Simulation summary

Gd7Ni4Sb7 (R3) / r2SCAN meta-GGA / calculated density 8.14 g/cc / formation energy ΔE_cp relative to the most competing phases 11 meV atom⁻¹ / atomization energy per atom 4.66 eV/atom / density of states at the Fermi level 0.12 per eV per atom
Hf3CN (R3m), (0001) surface / r2SCAN meta-GGA / surface energy σ 2.26 J/m²
Mn3SiSe5 (I-4m2) / r2SCAN+rVV10 / maximum local moment m_max 4.20 μ_B / magnetization 0.00 T / absolute value of the spin polarization at E_F 0.00 % / E(lowest non-FM order) − E(FM) -16 meV per magnetic atom
BaRh2Si2 (C2/c) / the RPA on formation and cohesion (on r2SCAN's orbitals) / RPA cohesive energy 5.16 eV/atom / RPA energy of formation ΔE_f -0.75 eV/atom
La2NiSi (Amm2) / r2SCAN meta-GGA / heat of formation -0.57 eV/atom
RbFeO2 (Ima2) / r2SCAN+U / mean atomic volume 17.1 Å^3/atom [observed: RbFeO2 (Pbca): volume = 16.86 Å³/atom (298 K, diffraction)]
Ti2Mn3Si (P6_3/mmc) / DFT (PBEsol) / heat of formation -0.52 eV/atom
Sr2MgAlN3 (P2_1/c) / r2SCAN meta-GGA / mean atomic volume 15.0 Å^3/atom
Ti3V2MoB12 (P6/mmm) / a learned potential, quasi-harmonic to first order, on a structure that the potential relaxed and DFT didn't / α_L (directional avg., 300 K, ML potential) 5.6 ×10⁻⁶ K⁻¹ / mean linear thermal expansion coefficient from 300 to 1000 K predicted by a machine-learning potential 7.5 ×10⁻⁶ K⁻¹ / average Grüneisen parameter at 300 K from a machine-learning potential 1.47 / MLIP-predicted isochoric thermal pressure coefficient at 300 K 4.40 MPa/K / linear thermal expansion coefficient along the a axis at 300 K from a machine-learning potential 3.8 ×10⁻⁶ K⁻¹ / α_b (300 K, MLIP) 3.8 ×10⁻⁶ K⁻¹
LiCdBi (F-43m) / r2SCAN+rVV10 / heat of formation -0.28 eV/atom
Sc4O (Cmce) / r2SCAN meta-GGA (remark: the magnetic order is undecided) / net magnetization 0.50 μB per atom
BaAgZnO3 (C2/m) / r2SCAN meta-GGA / net magnetization 0.00 μB per atom